Computed values

When monoclinic MgSnGe₂O₇ [C2, monoclinic] is calculated with HSE06@PBE, the calculated E_g is 4.5 eV. We ran PET-OMat-S (machine-learned potential) on a nanosheet of YTe₂I₂ and found that its wavenumber of the lowest-lying optical phonon at the Brillouin zone centre (negative if imaginary) is 19.51 cm-1. We ran r2SCAN meta-GGA on cubic IrSb₃ [Im-3, cubic] (uniaxial strain ∥ [111]: -2.4%, transverse dimensions constant) and found that its wavenumber of the lowest-lying optical phonon at the Brillouin zone centre (negative if imaginary) is 85.07 cm-1. Measurements on HfGeO4 (I41/a) find a volume of 10.34 Å³/atom (diffraction). When HfGeO4 [P-421m] is calculated with r2SCAN meta-GGA, the atomic volume is 11 A^3/atom.